DFT results

compound	symmetry	case	functional	cell volume per atom [Å³/atom]	experimental value
BaSrTi$_{2}$O$_{6}$	Pmm2	-	DFT (LDA)	11.9	-
PbSn$_{4}$Te$_{5}$	I4/mmm	-	DFT-PBEsol	31.6	-
rock-salt AlP	-	-	GFN1-xTB (tight binding)	17.4	-
δ′-Ti2N	I41/amd	-	CHGNet 0.3.0 (machine-learned potential)	12.5	volume 12.58 Å³/atom (diffraction)
orthorhombic MgGeN$_{2}$	Pna2$_{1}$	ε$_{biax}$ = +1% in the (100) plane	DFT (LDA)	11.6	-
Sn$_{2}$STe	P4/nmm	under an applied pressure of 3 GPa	DFT (LDA)	25.7	-
AlLuO3	P3m1	-	PBE+D3(BJ)	11.6	-
HfSSe	P3m1	-	DFT (LDA)	22.0	-
MgCu$_{2}$O$_{3}$	P3m1	under an applied pressure of 16 GPa	DFT-PBEsol	10.3	MgCu2O3 (Pmmn) at ambient pressure: volume 9.94 Å³/atom (diffraction)
CdGe$_{2}$CuO$_{4}$	Pmm2	under an applied pressure of 6 GPa	DFT (LDA)	11.3	-
Ba2RuNbO6	P4/mmm	-	DFT-PBEsol	13.1	-
anatase TiO$_{2}$	I4$_{1}$/amd	-	DFT-PBE	11.7	volume 12.01 Å³/atom (diffraction)